First-principles data

With r2SCAN, we obtain for Al3BAs4 (space group Pmm2) a theoretical band-gap energy of 1.18 eV. With HSE06, we obtain for zirconium germanate (ZrGeO4) (space group Cmmm) a theoretical band-gap energy of 3.08 eV. In experiments on SnAs (Fm-3m), the Debye temperature is 235 K (calorimetric). Calculations on rock-salt SnAs (space group Fm-3m) with PET-OMAD-S (machine-learned potential) yield a polycrystalline longitudinal sound velocity of 3.962 km/s, a polycrystalline transverse sound velocity of 2.062 km/s and a θD from the mean sound velocity of 240.6 K. Calculations on MoHfS3Te (space group P3m1) with LDA yield a density of electronic states g(E) within roughly 0.2 eV on either side of the Fermi level of 0.605 states/eV per atom. Calculations on LiAgGa2Te4 (space group I-4) with PBEsol yield a directionally averaged hole effective mass (harmonic mean) of 0.250 m_0, a Voigt–Reuss–Hill shear modulus of 15.17 GPa, an isotropic Young's modulus in the Voigt–Reuss–Hill (VRH) scheme of 40.15 GPa, a second-order elastic constant C11 of 51.56 GPa and a second-order elastic constant C12 of 30.06 GPa. With HSE06, we obtain for ordered In0.2Ga0.8Sb0.4P0.6 (space group Cm) a theoretical band-gap energy of 1.08 eV. Experimentally, Ga0.25Al0.75N (alloy, wurtzite, P63mc) has a band gap of 5.25 eV (film, 300 K, deep-UV photoluminescence). Calculations on ordered Ga0.25Al0.75N (space group R3m) with N12-SX yield a theoretical band-gap energy of 4.12 eV. Calculations on IrRhPt10 (space group C2/m) with r2SCAN-L yield a theoretical band-gap energy of 0.00 eV. With r2SCAN, we obtain for lithium selenogallate (LiGaSe2) (space group P3m1) a directionally averaged hole effective mass (harmonic mean) of 0.627 m_0. With HISS, we obtain for RuMn2Si (space group F-43m) a volume of 13.6 Å^3/atom. Calculations on ordered In0.75Ga0.25Sb0.25As0.75 (space group Amm2) with PET-OMat-S (machine-learned potential) yield a K0 of 47 GPa. With r2SCAN+D3(BJ)-ATM, we obtain for ThCa2S4 (space group Cmmm) a static dielectric constant ε0 of 10.9. With HSE06, we obtain for VPd3 (space group P4/mmm) a theoretical band-gap energy of 0.00 eV. With rVV10, we obtain for ordered MoSe0.5Te1.5 (space group Pm) (uniaxially strained by +3% along [100]) a volume of 25.8 Å^3/atom. Calculations on NbTaSi (space group I4/mmm) with HSE03 yield a theoretical band-gap energy of 0.00 eV. With PBEsol, we obtain for Al2Ag2La (space group I4/mmm) (+3% strain along [110], no Poisson relaxation) a lowest optical-branch frequency at the BZ center (negative for an imaginary mode) of 46.90 cm⁻¹. Calculations on Cs3ClBr2 (space group Immm) with HSE06 yield a unit cell dimension a of 5.118 Å, a b-axis lattice constant of 7.262 Å, a c-axis lattice parameter of 15.38 Å, a D_calc of 3.451 g/cc, a mean nearest-neighbour distance of 3.589 Å and an average distance d_avg from Cs to the 6 nearest atoms of 3.626 Å. Calculations on Al4PAs2Sb (space group R3m) with r2SCAN yield a lowest optical-branch frequency at the BZ center (negative for an imaginary mode) of 52.87 cm⁻¹, an average κL at room temperature of 36.09 W/m-K, a κph(300 K) perpendicular to the c axis of 43.48 W/m-K and an isotopically pure lattice thermal conductivity κ_pure at room temperature, averaged over x, y and z of 36.45 W/m-K. With r2SCAN+D3(BJ), we obtain for MgS2O6 (space group R3) a lowest optical-branch frequency at the BZ center (negative for an imaginary mode) of 127.1 cm⁻¹. With MS2, we obtain for Ta2Pb2CGe3 (space group Pmm2) (remark: doubtful: it includes the strain energy of another functional's geometry) a ΔEf of 0.65 eV per atom. With PBEsol, we obtain for TiGeO4 (space group Cmmm) an E − E(I-4m2) of -33.97 meV per atom. With SCAN+rVV10, we obtain for VTl2F6 (space group Fm-3m) (uniaxially strained by -0.8% along [111]) a spin polarization near the Fermi level of 100 % and a largest local magnetic moment (spin contribution) of 1.011 μB. With PBEsol, we obtain for SnIn2Ni2Sb (space group P-4m2) (lattice parameters set to Au2In2SnSb values) a mean nearest-neighbour distance of 2.844 Å and an average distance from the Ni site to its 8 nearest neighbors of 2.878 Å. With AM05, we obtain for InLa7 (space group Fm-3m) a density of electronic states g(E) within roughly 0.2 eV on either side of the Fermi level of 1.268 states/eV per atom.